cobalt(II) oxide (No. 166) by r²SCAN+U => modulus of rigidity 79.6 GPa, Young's modulus E 210 GPa, Poisson's ratio ν 0.32, D_calc 6.43 g cm⁻³, bulk modulus under hydrostatic loading 194 GPa, universal anisotropy index (5G_V/GR + KV/KR − 6) 0.04 [expt.: CoO (Fm-3m): Poisson's ratio = 0.33 (polycrystal, 298 K), density = 6.44 g/cm³ (single crystal, 298 K), bulk modulus = 190.5 GPa (powder, high-pressure X-ray diffraction); CoO (cubic, Fm-3m): shear modulus = 70 GPa (293 K, polycrystal average from single-crystal data), Young's modulus = 186 GPa (293 K, polycrystal average from single-crystal data)]